Q: What does r²SCAN give for the NaFe$_4$B$_4$(110) surface (No. 86)?
A: The surface energy σ is 1.72 J m-2.

Task: estimate the r²SCAN result for the Gd$_2$Co$_2$Al(011) surface (No. 71).
Answer: work function Φ 3.07 eV

Task: estimate the r²SCAN result for the K$_2$ZnSiTe$_4$(301) surface (No. 121).
Answer: surface energy σ 0.29 J m-2

Q: What does r²SCAN give for YRu3B2 (P6/mmm)?
A: The atomic volume is 13.1 Å^3/atom.
Experimentally, it has a volume of 13.13 Å³/atom (diffraction).

Task: estimate the r2SCAN with independent particles and HSE06's gap, at long wavelengths result for hafnon (hafnium orthosilicate) (gap: HSE06, wavelength: 266, thickness: 500).
Answer: index of refraction n(λ → ∞) at the independent-particle level 1.86 and static birefringence Δn (IPA) 0.053

Q: What does r2SCAN+U give for CrVO3 (R3c)?
A: The formation energy per atom is -2.44 eV/atom.

Q: What does r2SCAN+rVV10 give for Ca2H3I (P-3m1)?
A: The magnetic moment per atom is 0.00 μB per atom.

Task: estimate the r²SCAN result for Ag2CdSnTe3S (Cm).
Answer: atomic volume 31.3 Å^3/atom

Task: estimate the r²SCAN result for K$_6$CdF$_8$ (No. 225).
Answer: theoretical VBM–CBM gap 5.52 eV

Task: estimate the r2SCAN+DMFT at 600 K with a fixed double counting result for VWC (P3m1) (double counting: fixed, bands: r2scan, kelvin: 600).
Answer: magnetic-ion contribution to the states at the poorer edge of the DMFT gap (0 if there is no gap or a wide band sets it) 0.00 %

Q: What does r²SCAN give for BaCaSn$_2$O$_6$ (No. 123)?
A: The magnetic moment per atom is 0.00 μB per atom.

Task: estimate the r²SCAN result for YPtBi (F-43m).
Answer: magnetic moment per atom 0.00 μB per atom

Task: estimate the r²SCAN result for the TaVNi(001) surface (No. 38) (spin polarization neglected).
Answer: surface energy σ 2.88 J m-2

Task: estimate the r²SCAN result for Al$_4$SnO$_7$ (No. 31).
Answer: high-frequency dielectric constant ε$_∞$ (r2SCAN) 3.04

Q: What does r²SCAN give for the V$_5$Pt(110) surface (No. 12)?
A: The work function Φ is 3.66 eV.

Task: estimate the r²SCAN result for NbAu (No. 59).
Answer: density ρ 13.59 g cm⁻³, energy relative to competing phases 51 meV/atom, cohesive energy (E$_{coh}$) 5.06 eV/atom and DOS at E$_F$ 0.49 per eV per atom

Task: estimate the r²SCAN result for Zr$_6$C$_3$O$_2$ (No. 12).
Answer: formation energy per atom -1.69 eV/atom

Q: What does AFQMC on cohesion (against r2SCAN) give for KBaP (No. 216)?
A: The auxiliary-field quantum Monte Carlo correction to the cohesive energy is -0.06 eV/atom.

Q: What does r2SCAN+rVV10 give for Ca$_4$Se$_3$Cl$_2$ (No. 12)?
A: The incompressibility is 39 GPa.

Task: estimate the r2SCAN+rVV10 result for rhombohedral RbK2Au3Sb2 (R-3m, #166).
Answer: magnetic moment per atom 0.00 μB per atom

Q: What does PBEsol give for Hf$_2$Ta$_2$C$_3$ (No. 166)?
A: The formation energy per atom is -0.85 eV/atom.

Q: What does r²SCAN give for MgInGaO$_4$ (No. 74)?
A: The formation energy per atom is -2.25 eV/atom.

Task: estimate the r²SCAN result for KPt$_2$S$_3$ (No. 166).
Answer: formation energy per atom -0.81 eV/atom

Q: What does derived from AFQMC on cohesion (with the RPA's size correction) give for Sr$_3$CaS$_4$ (No. 65)?
A: The correlation contribution to E$_{coh}$ is 1.29 eV/atom.

Task: estimate the r2SCAN+rVV10 result for Cs2AgNbS4 (Fddd).
Answer: incompressibility 19 GPa

Q: What does HSE06 give for Mg$_2$AlCr$_3$S$_8$ (No. 166)?
A: The theoretical VBM–CBM gap is 2.83 eV.

Task: estimate the diffusion Monte Carlo on cohesion (with LDA's fixed nodes) result for ZrGeO4 (I41/a).
Answer: cohesive energy E$_{coh}$ from diffusion quantum Monte Carlo 6.35 eV/atom

Task: estimate the the RPA on formation and cohesion (on r2SCAN's orbitals) result for Co$_2$TaAl (No. 225).
Answer: E$_{coh}$ (RPA) 5.33 eV/atom

Q: What does r²SCAN give for MnFe2Sn3 (Cmmm)?
A: The magnetic moment per atom is 1.26 μB per atom.

Q: What does r²SCAN give for Mg2Ru2O7 (I4122)?
A: The theoretical lowest direct bandgap is 0.66 eV.

Q: What does r²SCAN give for Ca3BN3 (P4/mmm)?
A: The shear modulus G is 31 GPa and the Young's modulus is 82 GPa.

Task: estimate the r²SCAN result for Mn$_2$Fe$_3$Ga$_3$ (No. 47).
Answer: shear modulus G 58 GPa and Young's modulus 148 GPa